Task: estimate the PBEsol result for TaHf2CN2 (I4mm).
Answer: theoretical band gap 0.00 eV

Task: estimate the HSE06+D3(BJ) result for Sb4Se4Br3Cl (Cm).
Answer: theoretical band gap 1.37 eV

Q: What does HSE06 give for BiSeO (I4/mmm)?
A: The theoretical band gap is 1.04 eV.

Q: What does HSE12 give for TiTlAuAg2Se4 (P-42m)?
A: The theoretical band gap is 2.10 eV.

Q: What does HISS give for Sn4EuCa (P2/m) (remark: doubtful: it relaxed to a cell whose proportions differ from the given one's by over 8%)?
A: The theoretical band gap is 0.00 eV.

Q: What does HSE06 give for Ga4PAs2Sb (I-4) (-1% uniaxial strain along [110])?
A: The theoretical band gap is 1.15 eV.

Q: What does HSEsol+SOC give for Nb2VZrN4 (Pmm2) (using the ZrTaNb2N4 cell parameters)?
A: The theoretical band gap is 0.00 eV.

Q: What does HSE06 give for Zr6CdGa (Pm-3)?
A: The theoretical band gap is 0.00 eV.

Q: What does DD-r2SCANH give for AuLiCs2F6 (I4/mmm)?
A: The theoretical band gap is 6.15 eV.

Task: estimate the r2SCAN+SOC result for Sn2Ba (P63/mmc).
Answer: theoretical band gap 0.00 eV

Q: What does HSE06 give for ZnNa2SiSe4 (I-4)?
A: The theoretical band gap is 3.29 eV.

Task: estimate the r2SCAN result for LiOsF6 (R-3).
Answer: theoretical band gap 1.96 eV

Q: What does M05 give for Hf2PtSe3STe2 (Cm) (+3% biaxial strain in the (001) plane, other dimensions held)?
A: The theoretical band gap is 1.63 eV.

Task: estimate the HISS result for Cu2AlBS4 (I-4) (+1.6% biaxial strain in the (001) plane).
Answer: theoretical band gap 3.41 eV

Task: estimate the vdW-DF-cx result for AlIn3As2Sb2 (P3m1).
Answer: theoretical band gap 0.00 eV

Q: What does TASK give for aluminum arsenate (I-4)?
A: The theoretical band gap is 6.77 eV.

Q: What does revPBE0 give for Sn5Si3 (Cm)?
A: The theoretical band gap is 1.05 eV.

Q: What does HSE06 give for Zn3CdO4 (P-4m2)?
A: The theoretical band gap is 1.81 eV.
In experiments on Zn3CdO4 (alloy, P63mc), the band gap is 2.46 eV (film, near-band-edge luminescence).

Task: estimate the DD-r2SCANH result for zinc telluride (P6422) (+2.4% (11-20) biaxial strain, out-of-plane dimension fixed).
Answer: theoretical band gap 1.20 eV
In experiments on unstrained ZnTe (cubic, F-43m), the band gap is 2.25 eV (300 K).

Q: What does HSE06 give for BiSbS2O6F2 (Pm)?
A: The theoretical band gap is 4.65 eV.

Q: What does AM05 give for Ag4Ta3Sc (I4mm)?
A: The theoretical band gap is 0.00 eV.

Q: What does HSE06+D3 give for CuAu-ordered CuAlSe2 (P-4m2) (+0.8% uniaxial strain along [110])?
A: The theoretical band gap is 2.11 eV.
Measurements on unstrained CuAlSe2 (chalcopyrite, I-42d) find a band gap of 2.67 eV.

Q: What does B3PW91 give for InK2CsCl6 (R3)?
A: The theoretical band gap is 5.44 eV.

Task: estimate the optB88-vdW result for InRb2Br5 (P4/mmm).
Answer: theoretical band gap 1.31 eV

Q: What does HSE06 give for SnRh3Sr2 (R-3m)?
A: The theoretical band gap is 0.00 eV.

Q: What does HSE06 give for M'-lutetium tantalate (biaxial ε_∥ = -1.2%, (100) plane)?
A: The theoretical band gap is 5.72 eV.

Task: estimate the HLE17 result for Na3Fr2I5 (C2/m).
Answer: theoretical band gap 4.84 eV

Task: estimate the PBEsol+D3(BJ) result for LuBa2SbO6 (Fm-3m).
Answer: theoretical band gap 3.52 eV

Q: What does PBEsol give for RuWNbC3 (Cm)?
A: The theoretical band gap is 0.00 eV.

Q: What does HSE06 give for MoAs2 (C2/m) (at 5 GPa)?
A: The theoretical band gap is 0.00 eV.
When MoAs2 (C2/m) at ambient pressure is measured, the band gap is 0 eV (a metal, no gap).

Task: estimate the r2SCAN+rVV10 result for CuBa2O2Se (P4/mmm).
Answer: theoretical band gap 0.00 eV

Q: What does HISS give for Mo6NbTa (P4/mmm)?
A: The theoretical band gap is 0.00 eV.